Q: What does HSE03 give for La₂IrTe (space group R3̄m, #166)?
A: The K0 is 67 GPa.

Q: What does GGA-PBEsol give for ZnSn₂ (space group C2/m, #12)?
A: The K0 is 56 GPa.

Task: estimate the PET-OMat-S (machine-learned potential) result for CuAuIn4 (space group P4/mmm).
Answer: K0 53 GPa

Q: What does GGA-PBEsol give for Zr₅GeTa₂C₂ (space group I4/mmm, #139)?
A: The K0 is 150 GPa.

Task: estimate the GGA-PBEsol result for ScAsS₂ (space group P1, #1).
Answer: K0 38 GPa

Q: What does SevenNet-0 (machine-learned potential) give for MgHg₄Se₂Te₃ (space group I4̄m2, #119)?
A: The K0 is 36 GPa.

Task: estimate the GGA-PBEsol result for Sc3Pd2Zn3 (space group P-62m).
Answer: K0 95 GPa

Task: estimate the PET-OMat-S (machine-learned potential) result for LiTaPtZn (space group F4̄3m, #216).
Answer: K0 159 GPa

As measured, Nb0.75Mo0.25 (alloy, Im-3m) has a bulk modulus of 188.8 GPa (298 K, ultrasonic pulse superposition).
Task: estimate the SevenNet-0 (machine-learned potential) result for Nb₃Mo (space group Immm, #71).
Answer: K0 200 GPa

Task: estimate the HSE06 hybrid DFT result for Cs2Ag2TiS4 (space group C222).
Answer: K0 22 GPa

Task: estimate the GGA-PBEsol result for La₄Ni₄As₂SbP (space group Imm2, #44).
Answer: K0 104 GPa

Task: estimate the HSE06 hybrid DFT result for NaCa₂TaO₅ (space group Immm, #71).
Answer: K0 119 GPa